Computed values

SnSeTe [I2₁2₁2₁] by DFT (r2SCAN) (remark: doubtful: two programs disagree under PBEsol) → mean atomic volume 36.7 Å³/atom
cubic antiperovskite Ba₃SnO by r²SCAN+SOC → mean atomic volume 32.7 Å³/atom [observed: volume 32.34 Å³/atom (diffraction)]
TaMnCu₆ [P4/mmm] by DFT (r2SCAN) → mean atomic volume 12.9 Å³/atom
PdAuSb₂ [P3̄m1], at a pressure of 2 GPa by DFT (r2SCAN) → mean atomic volume 21.8 Å³/atom